Formula, Space group, System, Functional, Remark, Result, observed
Li₆PO₅I, "F4̄3m, #216", -, DD-PBE0, -, calculated lowest direct band-gap energy E_dir 8.310 eV, -
C2H6N4Se2, P21/c, -, PBEsol+D3(BJ), doubtful, electron effective mass 3.94 m_0, -
BaLuTe₂F, "P4/mmm, #123", -, LDA, -, calculated lowest direct band-gap energy E_dir 0.592 eV, -
FeSi-type chromium monogermanide, -, +1.5% strain applied along the [111] axis, rev-vdW-DF2, -, net magnetic moment μ 0.4 μ_B/atom, -
β-cesium lead bromide, -, (001) plane strained biaxially by +1.2%, BEEF-vdW, -, harmonic mean of the directional hole effective masses 0.245 m_0, unstrained CsPbBr3 (Pnma): hole mass = 0.26 m_e (angle-resolved photoelectron spectroscopy)
AsS₂, "C2/m, #12", "[010] axis strained by +2%, remaining dimensions unchanged", HSE06+D3, -, calculated lowest direct band-gap energy E_dir 2.245 eV; harmonic mean of the directional hole effective masses 0.395 m_0; total energy per atom referenced to zero strain 2.524 meV per atom; uniaxial stress σ (positive in tension) 1.759 GPa, -
SrWO₄ (strontium tungstate), "P2/c, #13", -, MACE-MPA-0+D3(BJ) (machine-learned potential), -, V/N 14 Å³ per atom, -
Ti₂Nb₄Mo₈AlAg, "C2/m, #12", "[100] axis strained by +1.6%, remaining dimensions unchanged", r2SCAN, -, mean density of states in a window of roughly ±0.4 eV centred on EF 0.961 states/eV per atom; total energy per atom referenced to zero strain 3.730 meV per atom; uniaxial stress σ (positive in tension) 4.609 GPa, -